- trirutile-type nickel tantalate: revPBE spin moment of Ni 1.57 μB [observed: ordered moment 1.93 μB (tri-rutile, for Ni, 2 K, neutron powder diffraction)]
- CdCl2-type NiI2 [R-3m]: HSEsol spin moment of Ni 1.50 μB [observed: ordered moment 1.6 μB (for Ni, at 4.2 K)]
- millerite (nickel monosulfide): B3LYP spin moment of Ni 1.15 μB [observed: NiS (P63/mmc): ordered moment 1.45 μB (powder, for Ni, 4.2 K, neutron diffraction)]
- tetragonal trinickel phosphide (Ni3P) [#82]: BEEF-vdW spin moment of Ni 0.00 μB
- LaNi12B6 [Cmc21]: revPBE spin moment of Ni 0.00 μB
- inverse spinel NFO [#74]: vdW-DF-cx spin moment of Ni 1.38 μB, spin moment of Fe 3.37 μB [observed: NiFe2O4 (Fd-3m): ordered moment 2.22 μB (for Ni, octahedral site, neutron diffraction), ordered moment 4.73 μB (for Fe, octahedral site, neutron diffraction)]
- Heusler AlHfNi2: BLYP spin moment of Ni 0.00 μB
- cubic nickel(II) oxide: rev-vdW-DF2 spin moment of Ni 1.32 μB [observed: ordered moment 1.9 μB (for Ni)]